First-principles data

[GW (G₀W₀@PBE)] vacancy-ordered double perovskite cesium hexachlorostannate in #225, +2.4% strain applied along the [001] axis: theoretical band gap = 5.1 eV [expt.: unstrained Cs2SnCl6 (Fm-3m): optical gap 4.39 eV (powder, UV-vis absorption edge)]
[DFT (PBEsol)] HfTi3O8 in Cm, +1.2% shear strain between [001] and [010]: energy relative to the unstrained cell = 0.259 meV/atom, shear stress = 0.564 GPa
[DFT (PBEsol)] rhombohedral SnSi4C5 in #160, +1.2% biaxial strain parallel to (11-20): strain normal to the (11-20) plane = -0.429 %
[DFT-LDA] GeSSe in P2/m (remark: doubtful): density of states within about 0.2 eV of the Fermi level = 0.172 states/eV per atom